Measurements on unstrained ZnAl2Se4 (I-4) find a band gap of 3.52 eV (13 K, optical energy gap).
Q: What does r²SCAN give for tetragonal ZnAl2Se4 (I-4) (on the lattice of CdAl2Se4)?
A: The calculated band gap is 2.54 eV.

Task: estimate the optB88-vdW result for tetragonal NiAgCu2 (I4/mmm).
Answer: calculated band gap 0.00 eV

Task: estimate the GGA-PBEsol result for trigonal Zr2NbCN2 (P-3m1).
Answer: calculated band gap 0.00 eV

Task: estimate the GW (G₀W₀@PBE) result for trigonal ScAl2N3 (P3m1).
Answer: calculated band gap 4.07 eV

Q: What does AM05 give for rhombohedral KICl2 (R-3m)?
A: The calculated band gap is 2.08 eV.

Experiment gives ScS (Fm-3m) at ambient pressure a band gap of 0 eV (metallic, no gap).
Task: estimate the GGA-PBEsol result for NaCl-type ScS (at 4 GPa).
Answer: calculated band gap 0.00 eV

Task: estimate the GGA-PBEsol result for cubic SrAl2 (Fd-3m) (on the lattice of LaAl2).
Answer: calculated band gap 0.00 eV

Experiment gives MgZn2O3 (alloy, P63mc) a band gap of 3.99 eV (film, optical transmission).
Q: What does B3LYP give for tetragonal MgZn2O3 (I-4m2) (+1.5% uniaxial strain along [001])?
A: The calculated band gap is 3.57 eV.

Measurements on CsInSe2 (phase not stated) find a band gap of 2.81 eV.
Q: What does HSE06 give for tetragonal CsInSe2 (I4/mcm)?
A: The calculated band gap is 2.59 eV.

Task: estimate the WC result for rhombohedral NaNCO (R3m) (-1.2% biaxial strain in the (0001) plane).
Answer: calculated band gap 4.54 eV

As measured, unstrained CaSe (NaCl type, Fm-3m) has a band gap of 3.85 eV (single crystal, 2 K, indirect, X conduction band to Γ valence band).
Task: estimate the HSE06 result for rock-salt CaSe (Fm-3m) (+2.4% biaxial strain in the (001) plane).
Answer: calculated band gap 3.10 eV

When SrCl2 (Fm-3m) is measured, the band gap is 7.5 eV.
Q: What does GW (G₀W₀@PBE) give for cubic SrCl2?
A: The calculated band gap is 7.74 eV.

In experiments on unstrained AlH3 (R-3c), the optical gap is 3.72 eV (powder, UV-vis diffuse reflectance absorption edge).
Task: estimate the GW (G₀W₀@PBE) result for α-alane (AlH3) (+1.5% biaxial strain in the (0001) plane).
Answer: calculated band gap 4.47 eV

Task: estimate the PBE0 result for tetragonal Sc2AlN3 (I4/mmm) (+4.5% uniaxial strain along [001], other dimensions held).
Answer: calculated band gap 2.19 eV

Task: estimate the HSE06@PBE result for BeZnS2 (P3m1) (+1.5% biaxial strain in the (0001) plane).
Answer: calculated band gap 4.35 eV

As measured, BAs (zincblende, F-43m) at ambient pressure has a band gap of 1.82 eV.
Task: estimate the HSE06@PBE result for cubic BAs (F-43m) (at 3 GPa).
Answer: calculated band gap 1.81 eV

Q: What does LDA give for CsCl-type IrGa (Pm-3m)?
A: The calculated band gap is 0.00 eV.

When BeTe (zinc blende, F-43m) at ambient pressure is measured, the band gap is 2.8 eV (300 K, indirect, optical reflection).
Q: What does PBE0@PBE give for cubic BeTe (F-43m) (at 2 GPa)?
A: The calculated band gap is 3.16 eV.

Task: estimate the PBEsol+D3(BJ) result for cubic BeZn3Se4 (P-43m).
Answer: calculated band gap 1.88 eV

Experimentally, CsCl (Pm-3m) has a band gap of 8.2 eV.
Q: What does GW (G₀W₀@PBE) give for B1 CsCl?
A: The calculated band gap is 7.58 eV.

Task: estimate the r²SCAN result for rhombohedral LuPO3 (R-3c).
Answer: calculated band gap 0.00 eV

Task: estimate the PBE0@PBE result for hexagonal YSeH (P-6m2) (+1.6% uniaxial strain along [11-20]).
Answer: calculated band gap 2.81 eV

Q: What does GGA-PBE give for cubic Ag2PtCl6 (Fm-3m)?
A: The calculated band gap is 1.38 eV.

As measured, unstrained BP (F-43m) has a band gap of 2.2 eV (powder, optical spectroscopy).
Q: What does GGA-PBEsol give for zinc-blende BP (F-43m) (-2.4% biaxial strain in the (001) plane)?
A: The calculated band gap is 0.79 eV.

Q: What does LDA give for B11 TiAg (P4/nmm)?
A: The calculated band gap is 0.00 eV.

Task: estimate the PBE+D3(BJ) result for antifluorite Li2S (Fm-3m) (at 6 GPa).
Answer: calculated band gap 4.47 eV

Task: estimate the PW91 result for Nb2WCN2 (P3m1).
Answer: calculated band gap 0.00 eV

Q: What does GGA-PBE give for tetragonal Ta2RuAl (I4/mmm)?
A: The calculated band gap is 0.00 eV.

Task: estimate the GW (G₀W₀@PBE) result for B2AsSb (R3m).
Answer: calculated band gap 1.12 eV

Experimentally, BaMoO4 (I41/a) at ambient pressure has a band gap of 4.43 eV (Urbach fit of absorption edge).
Q: What does HSE06@PBE give for scheelite-type BaMoO4 (I41/a) (at 12 GPa)?
A: The calculated band gap is 5.72 eV.

Task: estimate the GLLB-SC result for CaPbF6 (Fm-3m).
Answer: calculated band gap 7.20 eV

Q: What does r²SCAN give for tetragonal ZrGa3 (I4/mmm) (on the lattice of TiGa3)?
A: The calculated band gap is 0.00 eV.